Pb$_2$SSe in P$\bar{4}$m2, no. 115; AM05 (remark: doubtful); hole mass (harmonic mean over directions) 0.599 m_e
BaO$_6$Ru$_2$Sr in Imm2, no. 44, ε$_{biax}$ = +0.8% in the (001) plane; MACE-MPA-0 (machine-learned potential); volume 13.1 Å³ per atom
Zr2Ni in I4/mcm, at 6 GPa; DFT-PBEsol; density of states within about 0.2 eV of the Fermi level 0.971 states/eV per atom; melting point 1396 K [experiment: Zr2Ni (I4/mcm) at ambient pressure: melting point 1200 °C]
AlCu$_2$InTe$_4$ in I$\bar{4}$, no. 82; PBEsol+U; computed smallest direct gap 0.876 eV
SnGeO4 in Cmmm, -1.5% biaxial strain in the (010) plane; DFT-PBEsol; hole mass (harmonic mean over directions) 1.385 m_e
SrCaHfSnO6 in I-4; DFT-PBEsol; energy of formation -2.92 eV per atom
Al$_2$C$_4$TaTi$_5$ in P3m1, no. 156; revTPSS; density of states within about 0.4 eV of the Fermi level 0.326 states/eV per atom
Al$_4$AsPSb$_2$ in P1, no. 1; DFT-PBE; mean electron mass 0.15 electron masses
CdHgSe2 in P-4m2; PBEsol0; computed band gap 0.90 eV
Cs2AgYI6 in Fm-3m; DFT-PBEsol; volume 41.9 Å³ per atom
BaSr2TiWO8 in R3m; DFT-PBEsol (remark: doubtful); mean electron mass 2.51 electron masses
F$_{10}$FeGa$_2$Mn in C2/m, no. 12; DFT (LDA); net moment 0.64 μB per atom
O$_4$TaW in Cmmm, no. 65; DFT-PBE; density 10.16 g/cm³; mean distance to the nearest neighbour 2.010 Å; lattice constant a 7.065 Å; lattice constant b 7.105 Å; lattice constant c 2.791 Å; mean distance from the W site to its 6 nearest neighbours 2.040 Å
rutile hafnium(IV) oxide; DFT-PBE (remark: doubtful: it includes the strain energy of another functional's geometry); energy of formation -3.54 eV per atom [experiment: HfO2 (P21/c): formation enthalpy -1145 kJ/mol (298 K, Barin thermochemical tables)]
Ba$_2$O$_5$Sb$_2$ in P2$_1$/c, no. 14; DFT-PBE; energy of formation -2.07 eV per atom
CuNdO$_2$ in R$\bar{3}$m, no. 166; MACE-MPA-0 (machine-learned potential); volume 17.5 Å³ per atom [experiment: volume 16.99 Å³/atom (diffraction)]
dirubidium telluride in P6$_3$/mmc, no. 194, pressurized to 1.5 GPa; DFT (LDA); change in volume -6.921 %
BaHf$_2$O$_6$Pb in P4/mmm, no. 123; DFT-PBEsol; volume 14.3 Å³ per atom
smithsonite (zinc(II) carbonate) in R$\bar{3}$c, no. 167, ε$_{biax}$ = +1.6% in the (0001) plane; GW (G₀W₀@PBE); computed smallest direct gap 7.097 eV
hexagonal lanthanum tribromide, +2.4% biaxial (0001) strain at constant perpendicular cell length; hybrid DFT (HSE06); computed smallest direct gap 4.565 eV [experiment: unstrained LaBr3 (P63/m): band gap 5.9 eV]
GeSi$_2$Sn in R3m, no. 160, ε$_{biax}$ = +3% in the (10$\bar{1}$0) plane; DFT-PBE; lattice constant c 20.95 Å; density 3.973 g/cm³; mean distance to the nearest neighbour 2.507 Å; shortest distance from Ge to its first shell of neighbours 2.472 Å; longest distance from Ge to its first shell of neighbours 2.627 Å; strain normal to the (10-10) plane -1.765 %
BaCaF$_4$ in R$\bar{3}$m, no. 166; DFT-PBEsol; bulk modulus 71 GPa
Al$_2$O$_6$ScY in P$\bar{3}$m1, no. 164, pressurized to 2.5 GPa; DFT-PBE; change in volume -1.340 %
rhombohedral Sb in R-3m, -1.5% biaxial strain in the (0001) plane; DFT-PBEsol; energy relative to the unstrained cell 4.352 meV/atom; mean in-plane stress, positive in tension -1.340 GPa
S$_6$SnTa$_3$ in P6$_3$/mcm, no. 193, ε$_{biax}$ = -2% in the (11$\bar{2}$0) plane; DFT-PBE; density of states within about 0.4 eV of the Fermi level 0.251 states/eV per atom
Ge$_7$Sn in P3m1, no. 156, ε$_{biax}$ = +1.5% in the (0001) plane; DFT-PBE; computed band gap 0.00 eV [experiment: Ge7Sn (alloy, Fd-3m): band gap 0.44 eV (film, 295 K, micro-photoluminescence peak of the direct band-edge emission)]
Ni$_2$PdPt in R$\bar{3}$m, no. 166, cell parameters taken from FePtNi$_2$; DFT-PBE; Drude plasma energy (along c) 6.065 eV; resistivity times mean free path, ρλ (mean over directions) 5.170 10⁻¹⁶ Ω m²; resistivity times mean free path, ρλ (in the basal plane) 4.900 10⁻¹⁶ Ω m²; resistivity times mean free path, ρλ (along c) 5.810 10⁻¹⁶ Ω m²
MoSSe, 2D sheet; DFT (LDA); mean distance to the nearest neighbour 2.431 Å; height between the outermost atoms 3.326 Å; lattice constant a 3.131 Å; mean distance from the Mo site to its 6 nearest neighbours 2.458 Å
tin(IV) oxide in P6$_2$22, no. 180; DFT-PBEsol; volume 22.6 Å³ per atom [experiment: SnO2 (P42/mnm): volume 11.91 Å³/atom (diffraction)]
carbon, 2D sheet, ε$_{biax}$ = +2.4% in plane; DFT-PBE (remark: doubtful); work function 4.44 eV
lanthanum yttriate in P3m1, no. 156; MACE-MPA-0+D3(BJ) (machine-learned potential) (remark: without LO-TO splitting); top optical phonon 467 cm⁻¹
Y$_{3}$In$_{3}$AlGaN$_{8}$ in Cm, No. 8, uniaxially strained by -1.2% along [001]; DFT (LDA) (remark: doubtful); mean electron mass 0.18 electron masses